With vdW-DF-cx, we obtain for Pb at the Al position (PbAl) in rhombohedral LaAlO₃ (No. 167) (12.5% Pb) a calculated largest spacing between adjacent energy levels near the Fermi level of 2.264 eV and a calculated energy of the lowest unoccupied state relative to the highest occupied state of 0.234 eV. Experimentally, undoped LaAlO3 (R-3c) has a band gap of 5.6 eV (single crystal, optical measurement).
Calculations on Mo at the Ta position (MoTa) in Bi₃TaO₇ (No. 20) (1 in 4) with SOGGA yield a calculated largest spacing between adjacent energy levels near the Fermi level of 1.375 eV and a calculated energy of the lowest unoccupied state relative to the highest occupied state of 0.120 eV.
Calculations on Ag at the Ca position (AgCa) in CaZnO₂ (No. 62) (1 in 8) with DFT-LDA yield a calculated largest spacing between adjacent energy levels near the Fermi level of 1.406 eV and a calculated energy of the lowest unoccupied state relative to the highest occupied state of 0.099 eV.
Calculations on a neutral vacant N site (VN) (site 2 of 6) in YSc₄AlN₆ (No. 25) (48-atom cell) with HSE yield a calculated largest spacing between adjacent energy levels near the Fermi level of 0.972 eV and a calculated energy of the lowest unoccupied state relative to the highest occupied state of 0.000 eV.
Calculations on a neutral vacant Li site (VLi) (site 6 of 6) in Li₃TaO₄ (No. 13) (48-atom cell) with DD-RSH-CAM yield a calculated largest spacing between adjacent energy levels near the Fermi level of 5.441 eV, a calculated energy of the lowest unoccupied state relative to the highest occupied state of 1.250 eV, a net μ_spin per cell of 1 μB and a largest local magnetic moment (spin contribution) of 0.415 μB. As measured, undoped Li3TaO4 (alloy, Fm-3m) has a band gap of 4.65 eV.
Calculations on a neutral Ca-on-Ta antisite defect (CaTa) in CaTaNO₂ (No. 140) (40-atom cell) with HSE yield a calculated largest spacing between adjacent energy levels near the Fermi level of 2.683 eV and a calculated energy of the lowest unoccupied state relative to the highest occupied state of 0.000 eV. In the lab, undoped CaTaNO2 (alloy, Pnma) shows a band gap of 2.44 eV.
Calculations on a neutral Se vacancy (site 6 of 7) in Sn2Ge2SSe7 (P3m1) (36-atom cell) with HSE03 yield a calculated largest spacing between adjacent energy levels near the Fermi level of 0.296 eV and a calculated energy of the lowest unoccupied state relative to the highest occupied state of 0.296 eV.
Calculations on CaHOAt (No. 12) with DD-RSH-CAM yield a calculated largest spacing between adjacent energy levels near the Fermi level of 4.426 eV and a calculated energy of the lowest unoccupied state relative to the highest occupied state of 4.426 eV.
With GGA-PBEsol, we obtain for ordered Mg₀.₅Cd₀.₅S₀.₅Se₀.₅ (No. 26) a calculated largest spacing between adjacent energy levels near the Fermi level of 1.748 eV and a calculated energy of the lowest unoccupied state relative to the highest occupied state of 1.748 eV.
With optPBE-vdW, we obtain for Sb at the vanadium position (Sb_{V}) in alpha-V₂O₅ (1 in 8) a calculated largest spacing between adjacent energy levels near the Fermi level of 1.150 eV and a calculated energy of the lowest unoccupied state relative to the highest occupied state of 1.150 eV. Experimentally, undoped V2O5 (Pmmn) has a band gap of 2.3 eV.
Calculations on Sn substituting for Si in Mg2Si (Fm-3m) (1 in 16) with optB88-vdW yield a calculated largest spacing between adjacent energy levels near the Fermi level of 0.327 eV and a calculated energy of the lowest unoccupied state relative to the highest occupied state of 0.327 eV. In the lab, undoped Mg2Si (antifluorite, Fm-3m) shows a band gap of 0.78 eV.
With HISS, we obtain for Zn₄In₄PO₉ (No. 160) (middle pair) a calculated largest spacing between adjacent energy levels near the Fermi level of 0.910 eV, a net μ_spin per cell of 2 μB and a largest local magnetic moment (spin contribution) of 0.475 μB.